Relaxed structures from a DFT study of interstitial As in Nb2O5 (C2/c)

They can include metastable forms and reference structures, such as a clean host or a free molecule. Learned potentials proposed many of the starting structures, and made any amorphous part.

A periodic cell (AsNb20O50, charge +1), relaxed in r2SCAN with forces of up to 0.26 eV/Å left:
71
Lattice="6.3972 -7.3394 0.0298 -7.8231 -2.4465 5.3619 -4.9713 -7.3394 -5.4214" pbc="T T T"
Nb -0.664 -13.411 -4.119
Nb -3.622 -11.091 -4.13
O -5.332 -6.923 -4.122
Nb -3.573 -6.168 -4.081
O -1.765 -10.144 -3.452
O -1.63 -14.986 -3.367
O -4.309 -9.53 -2.965
O 2.083 -11.961 -2.869
O -0.639 -12.409 -2.591
O -7.084 -10.068 -2.554
O -0.739 -7.644 -2.5
O -3.289 -11.848 -2.069
O -3.273 -6.985 -2.056
O 3.15 -9.446 -1.981
Nb -1.581 -10.923 -1.565
O -6.044 -12.667 -1.42
Nb -7.813 -8.55 -1.371
Nb -4.309 -8.524 -1.445
O -6.069 -7.759 -1.374
Nb -1.436 -6.103 -1.389
Nb 2.126 -6.072 -1.393
O 0.335 -5.347 -1.368
Nb -4.277 -13.424 -1.347
Nb 2.175 -10.991 -1.332
O 0.245 -10.318 -0.911
O -2.521 -9.394 -0.793
O -2.505 -4.526 -0.754
O -2.486 -14.385 -0.703
O -8.807 -11.881 -0.707
O 3.977 -6.963 -0.704
O -5.013 -10.097 -0.265
O 1.515 -7.631 -0.263
O -5.011 -14.976 -0.236
O -4.98 -5.183 -0.152
O 1.394 -2.72 -0.202
O -1.482 -12.124 -0.026
O -7.769 -14.37 0.131
O -1.39 -2.189 0.123
O -7.787 -9.524 0.184
O -1.514 -7.024 0.167
O -3.969 -12.615 0.649
O -10.346 -10.142 0.64
O -3.99 -7.76 0.64
O 2.457 -5.251 0.677
O -3.887 -2.805 0.665
As -0.447 -10.708 0.965
Nb -8.485 -11.057 1.295
Nb -4.957 -11.029 1.295
Nb -2.196 -8.6 1.279
O -6.768 -6.885 1.32
Nb -8.579 -6.236 1.271
Nb -4.956 -6.228 1.345
O -0.397 -4.491 1.257
Nb -2.171 -3.705 1.327
O -6.759 -11.827 1.445
O -0.218 -8.837 1.402
Nb 1.661 -8.45 1.353
O -3.28 -10.162 1.99
O -9.604 -7.722 1.967
O -3.15 -5.278 1.975
O -5.751 -9.49 2.436
O 0.843 -6.945 2.496
O -5.622 -4.701 2.602
O -8.51 -5.101 2.706
O -2.187 -7.675 2.879
O -4.627 -2.091 3.34
O -4.652 -6.989 3.362
O -1.031 -10.263 3.918
Nb -2.853 -10.959 4.006
Nb -2.828 -6.086 3.976
Nb -5.636 -3.611 4.096
